compound, space group, case, lab value, functional, remark, result
orthorhombic BaCu2O3, #65, -, -, SevenNet-0 (machine-learned potential), -, formation energy -1.3 eV/atom
Zr2N2Te, Immm, +3% biaxial strain in the (001) plane, -, r2SCANh, -, calculated smallest direct gap 1.266 eV; median energy of the optical transitions 4.776 eV
monoclinic Fe3Au8, #12, "AFM, alternating (010) planes", -, DFT-PBEsol, -, magnetic moment 0.0 μB/atom
rhombohedral Sc4RhAu2Ga, #166, under 6 GPa pressure, -, WC, -, density of states within about 0.2 eV of the Fermi level 0.651 states/eV per atom
Si2Se3, P-31m, on the lattice of Si2Te3, -, TM, -, density of states within about 0.2 eV of the Fermi level 0.549 states/eV per atom
tetragonal Mn3N2, #139, +2% (001) biaxial strain, "unstrained Mn3N2 (I4/mmm): ordered moment = 3.4 μB (for Mn, 11 K, neutron powder diffraction)", DFT-PBEsol, not the ground state, density of states within about 0.2 eV of the Fermi level 0.705 states/eV per atom; spin polarisation near the Fermi level -35.78 %; largest spin moment on one atom 2.692 μB; magnetocrystalline anisotropy (positive for an easy axis) -0.208 meV/atom; magnetocrystalline anisotropy per volume (positive for an easy axis) -3.502 MJ/m³; orbital moment of the most magnetic element -0.001 μB
Al7P4Sb3, R3, -2% biaxial strain in the (11-20) plane, -, TPSSh, -, calculated band gap 1.6 eV
trigonal GaAlB2P4, #156, -, -, rVV10, -, hole mass (harmonic mean over directions) 0.375 m_e